First-principles data

Zr2Ru3NiSi2Ge (Amm2) / PET-OMat-S (machine-learned potential) / ΔH$_{f}$: -0.62 eV per atom
monoclinic Ba$_{4}$Pb$_{2}$Bi$_{5}$ (P2/m) / DFT (r2SCAN) / ΔH$_{f}$: -0.78 eV per atom
Cd4ZrTiO8 (P2221) / DFT (r2SCAN) / ΔH$_{f}$: -2.23 eV per atom
monoclinic Se$_{2}$PtS$_{6}$ (C2/m) / PET-MAD-S 1.6+D3(BJ) (machine-learned potential) / ΔH$_{f}$: -0.02 eV per atom
Cs4Li4Se3S (Cm) / hybrid DFT (HSE06) / ΔH$_{f}$: -1.14 eV per atom
monoclinic Ca$_{2}$LaInSeS$_{3}$ (Pm) / MS1 / ΔH$_{f}$: -1.79 eV per atom
Zn2SSe (Pmn21) / PET-OMat-S (machine-learned potential) / ΔH$_{f}$: -0.76 eV per atom
tetragonal Ba$_{2}$IrPtGe (P4/nmm) / SOGGA (remark: doubtful: it includes the strain energy of another functional's geometry) / ΔH$_{f}$: -0.55 eV per atom
trigonal Ba$_{5}$Ta$_{4}$O$_{15}$ (P$\bar{3}$m1) / DFT (LDA) (remark: doubtful: it includes the strain energy of another functional's geometry) / ΔH$_{f}$: -3.44 eV per atom
orthorhombic Sc$_{2}$ZrNi$_{4}$Si$_{4}$ (Immm) / hybrid DFT (HSE06) / ΔH$_{f}$: -0.91 eV per atom
monoclinic BaSr$_{3}$La$_{2}$O$_{6}$ (C2) / DFT (r2SCAN) / ΔH$_{f}$: -2.97 eV per atom
MgZn4Se5 (I-4) / hybrid DFT (HSE06) / ΔH$_{f}$: -0.98 eV per atom
Ti3NbC2N2 (R3m) / r2SCAN+rVV10 (remark: doubtful: it includes the strain energy of another functional's geometry) / ΔH$_{f}$: -1.41 eV per atom
T-YTaO$_{4}$ / DFT (r2SCAN) / ΔH$_{f}$: -3.59 eV per atom [expt.: YTaO4 (M' monoclinic, P2/c): formation enthalpy -2067 kJ/mol (powder, 298 K, oxide melt solution calorimetry with literature oxide enthalpies)]
tetragonal AgZnCdAlS$_{4}$ (I$\bar{4}$) / PET-OMat-S (machine-learned potential) / ΔH$_{f}$: -0.75 eV per atom
rhombohedral Ga$_{4}$Al$_{3}$N$_{7}$ (R3m) / r2SCAN+rVV10 (remark: doubtful: it includes the strain energy of another functional's geometry) / ΔH$_{f}$: -1.15 eV per atom